First-principles data

compound	symmetry	system	theory	remark	result	experiment
γ-Ge3N4	Fd-3m	+0.75% biaxial strain in the (001) plane	PET-MAD-S 1.6 (machine-learned potential)	without LO-TO splitting	highest-frequency Γ mode without LO–TO splitting 836 cm^-1	unstrained Ge3N4 (Fd-3m): highest zone-centre phonon = 856 cm⁻¹ (powder, Raman spectroscopy)
MgZnO2	R-3m	+1.2% uniaxial strain along [0001]	GGA-PBE	-	lattice parameter a 3.034 Å; unit-cell edge length c 14.99 Å; ρ 5.073 g cm⁻³; average distance from each atom to its closest neighbor 2.139 Å; shortest Mg–X distance (X in the first shell) 2.126 Å; longest Mg–X distance (X = first-shell neighbor) 2.126 Å	-
monoclinic Nb3WPt4Si4	Pm, #6	-	MACE-MPA-0 (machine-learned potential)	-	formation energy per atom -0.68 eV per atom	-
HfWCSi	R3m	-1.6% biaxial strain in the (0001) plane	r2SCAN+rVV10	-	DOS near EF (about ±0.2 eV) 0.371 states/eV per atom; Fermi velocity averaged over the Fermi surface 3.897 10⁵ m/s	-
cubic Ni2AlO4	Fd-3m, #227	-	HSE	-	largest atomic spin magnetic moment 1.493 μ_B	-
orthorhombic TaW4Mo3	Cmmm, #65	+2% uniaxial strain along [010]	GGA-PBEsol	-	cell volume per atom 15.9 Å^3/atom	-
monoclinic Ga3Sb2N	Cc, #9	-	GGA-PBE	-	cell volume per atom 22.7 Å^3/atom	-
SnSiO4	P2	+0.75% uniaxial strain along [010]	PET-OMat-S (machine-learned potential)	-	cell volume per atom 15.9 Å^3/atom	-
SnS2	-	sheet, +1.5% biaxial strain in its plane	GGA-PBE	-	strain energy per atom 4.468 meV atom⁻¹; average in-plane stress σ2D (+ tensile, − compressive) 1.209 N/m	-
orthorhombic IrCo3	Cmmm, #65	-1.5% biaxial strain in the (001) plane	GGA-PBEsol	-	longest Ir–X distance (X = first-shell neighbor) 2.586 Å; strain perpendicular to the (001) plane 0.924 %	-
orthorhombic IrCuF8	Imm2, #44	-2.25% uniaxial strain along [100], other dimensions held	GGA-PBEsol	-	magnetic moment per atom 0.20 μ_B/atom	-
orthorhombic Cu6ZnBi	Pmm2, #25	-1% biaxial strain in the (010) plane	r²SCAN	-	lattice parameter a 4.166 Å; b 5.854 Å; unit-cell edge length c 4.558 Å; ρ 9.795 g cm⁻³; average distance from each atom to its closest neighbor 2.548 Å; shortest Cu–X distance (X in the first shell) 2.459 Å	-